Calculated properties

According to HSE06 hybrid DFT, Cu2GeSSe2 [Cmc2_1] has a formation energy of -0.4 eV per atom. At the r2SCAN meta-GGA level, SrAuAl4Ge2 [R-3m] shows a density of states within about 0.4 eV of the Fermi level of 0.180 states/eV per atom. At the optPBE-vdW level, Mg5Pt6In [Immm] shows a formation energy of -0.8 eV per atom. According to TASK, Y2Cr2CoAl [C2/m] has a density of states within about 0.4 eV of the Fermi level of 0.981 states/eV per atom. According to r²SCAN+rVV10, Al at the In position in Sc2InN3 [Pmmm] (sublattice concentration 1/4) has a substitution energy of -2.5 eV. According to DFT-LDA, the (101) surface of Y3ScAg2 [P4/mmm] (10.2 Å film) (remark: doubtful: it includes the strain energy of another functional's geometry) has a surface energy of 1.5 J/m². At the DFT (PBEsol) level, a neutral Cd vacancy (site 4 of 4) in Cd4Hg3Se2Te5 [P1] (28-atom cell, chemical potentials of the pure elements) shows a formation energy of 2.2 eV. At the HSE06 hybrid DFT level, Pd at the Al position (4-fold site) in brownmillerite-type dicalcium aluminate (sublattice concentration 1/8) shows a theoretical widest gap near the Fermi level of 2.796 eV, a theoretical gap between filled and empty levels of 1.580 eV, a net spin moment of the cell of 1 μB and a largest spin moment on one atom of 0.507 μB. According to DFT (PBEsol), a (110) slab of copper molybdate (CuMoO4) [Cmcm] (4.8 Å thick film) has an ionization potential of 7.2 eV. According to DFT-LDA, a nanosheet of InVCGe [R3m] (1L) (remark: doubtful) has a work function of 4.1 eV. According to DFT (PBEsol), the (100) surface of Ir8Rh [I4/mmm] (12.2 Å film) has a work function of 5.1 eV. At the DFT-LDA level, Be2HgZn3S6(100) [C2] (16.7 Å thick film) shows a theoretical smallest direct gap of 1.983 eV. According to r2SCAN meta-GGA, CuGaAl(100) [P4/nmm] (4.1 Å thick film) (remark: doubtful) has a work function of 4.6 eV. According to DFT (PBEsol), Mg5HfAu6 [C2/m] (remark: without LO-TO splitting) has a highest zone-center phonon frequency of 260 cm⁻¹. According to r²SCAN+rVV10, ScNbC2(11-20) [P6_3/mmc] (4.8 Å thick film) (remark: doubtful: it includes the strain energy of another functional's geometry) has a surface energy of 3.2 J/m². At the TASK level, Sr2Ag2ZrS5(010) [C2/m] (3.9 Å thick film) shows an ionization potential of 6.1 eV. According to HSE06 hybrid DFT, InAuZrTe3(010) [P2_1/m] (6.1 Å thick film) has a work function of 4.9 eV. According to DFT-LDA, CuAgIn12Bi2 [I4/mmm] has a density of states within about 0.4 eV of the Fermi level of 0.431 states/eV per atom. According to HSE06 hybrid DFT, Ti5Mo5Ge3Si3 [Cm] has a density of states within about 0.4 eV of the Fermi level of 0.409 states/eV per atom. At the HISS level, Li2BrI [Cm] shows a theoretical smallest direct gap of 5.699 eV. According to r2SCAN meta-GGA, a neutral O interstitial in Tl2BiAsTe4 [P2/m] (periodic cell with 32 atoms) has a largest shift of a host atom of 0.728 Å. According to HSE06 hybrid DFT, Ag2GeSeTe2 [Cmc2_1] has a theoretical band gap of 0.7 eV. According to r²SCAN+rVV10, a neutral Ag antisite on the I site (site 2 of 2) in AgGaBr2I2 [P1] (30-atom cell, chemical potentials of the pure elements) has a formation energy of 2.0 eV. At the r2SCAN meta-GGA level, GaAlNAs(110) [P222_1] (10.7 Å thick film) shows a theoretical band gap of 0.4 eV. At the r²SCAN+SOC level, the (100) surface of Si4CGe3 [I-42m] (13.1 Å film) (remark: doubtful: it includes the strain energy of another functional's geometry) shows a surface energy of 1.5 J/m². At the HSE06 hybrid DFT level, a neutral Ba vacancy (site 1 of 2) in Ba3ZrTa2O9 [P4/mmm] (periodic cell with 30 atoms) shows a density of states within about 0.4 eV of the Fermi level of 0.154 states/eV per atom. According to HISS, a neutral Si self-interstitial in Ge7Si7C2 [Cm] (periodic cell with 32 atoms) has a theoretical gap between filled and empty levels of 0.148 eV. According to DFT (PBEsol), a neutral N vacancy (site 2 of 3) in Ga2AlN3 [P-4m2] (periodic cell with 48 atoms) (remark: doubtful: the moment doesn't fit the electron count, so bands are partly filled on this k-mesh) has a theoretical widest gap near the Fermi level of 1.829 eV and a theoretical gap between filled and empty levels of 0.000 eV. When Ga2AlN3 (alloy, P63mc) is measured, the band gap is 4.09 eV (film, photoluminescence peak). According to HSEsol, HfNi2B2(100) [I4/mmm] (6.8 Å thick film) (remark: doubtful: it includes the strain energy of another functional's geometry) has a surface energy of 3.5 J/m². According to r2SCAN meta-GGA, ZrGa2Al [I-4m2] has a volume of 17 Å³ per atom. According to MACE-MPA-0 (machine-learned potential), TiAu3Zn3 [R-3] has a lowest optical phonon at the zone centre (negative if imaginary) of 38.01 cm⁻¹. At the HSE06 hybrid DFT level, Ag at the Pd position in LaPd2F8 [C2/m] (sublattice concentration 1/6) shows a substitution energy of 1.4 eV.